Simulation summary

scandium gallium nitride (Sc3GaN4) (space group C2/c) by PET-OMat-S (machine-learned potential) -> E_form -1.45 eV/atom
YZn (space group Fm-3m) by DFT-LDA -> average volume per atom 23.7 Å³ per atom [observed: YZn (Pm-3m): volume = 22.90 Å³/atom (diffraction)]
Sr2ZnBi2 (space group Ibam), +2.4% uniaxial strain along [001] by PBE+D3 (remark: doubtful) -> mean density of states in a window of roughly ±0.2 eV centred on E_F 0.102 states/eV per atom
Li2H2SbCl (space group Pm) by HSE -> calculated E_g^dir 1.380 eV
vanadium niobium oxide (VNbO4) (space group Pmma), -3% uniaxial strain parallel to [010] by DFT-LDA -> mean density of states in a window of roughly ±0.4 eV centred on E_F 0.465 states/eV per atom, spin polarisation near the Fermi level 40.54 %, highest spin moment of any atom 1.392 μB
GeSi3 (space group P2/m), +1% uniaxial strain parallel to [100] by Tersoff (force field) -> strain energy 1.053 meV atom⁻¹, uniaxial normal stress (compression negative) 1.635 GPa
SrPbTi2O6 (space group P4/mmm) by r²SCAN -> E_form -2.99 eV/atom
Hg2Bi (space group Fd-3m) by PET-OMat-S (machine-learned potential) -> lowest ω_opt(Γ) (< 0 if imaginary) -42.57 cm⁻¹
Janus SnSSe (space group P3m1) by MACE-MPA-0+D3(BJ) (machine-learned potential) -> Voigt–Reuss–Hill shear modulus 19.48 GPa, E_Hill 48.66 GPa, c11 109.7 GPa, c12 37.78 GPa, c13 8.33 GPa, c33 30.36 GPa
AlB3N4 (space group Imm2), pressure: 1.5 GPa by GFN1-xTB (tight binding) -> average volume per atom 10.4 Å³ per atom
platinum germanide (PtGe2) (space group Pnnm) by rSCAN (remark: doubtful: it includes the strain energy of another functional's geometry) -> E_form -0.31 eV/atom
TaTiCN (space group R3m) by GGA-PBE -> mean density of states in a window of roughly ±0.2 eV centred on E_F 0.327 states/eV per atom, mean Fermi velocity ⟨v_F⟩ 6.776 10⁵ m/s
Al3P2As (space group P-3m1), under biaxial strain of +3% in the (0001) plane by r²SCAN -> unit-cell parameter a 3.706 Å, c-axis lattice parameter 8.766 Å, mass density 3.469 g/cm³, nearest-neighbor distance averaged over all atoms 2.571 Å, shortest Al–neighbor distance in the first coordination shell 2.550 Å, maximum first-shell bond length around aluminum 2.649 Å
scandium aluminum phosphide (Sc2AlP3) (space group P-6m2), pressure: 10 GPa by r2SCAN+rVV10 -> calculated band gap 0.00 eV
Ir4Ni4Ge3Si5 (space group Pm) by r²SCAN -> E_form -0.49 eV/atom
TiNiAl (space group Amm2), +3% uniaxial strain along [010], other dimensions held by PET-OMat-S (machine-learned potential) -> strain energy 8.736 meV atom⁻¹, uniaxial normal stress (compression negative) 6.415 GPa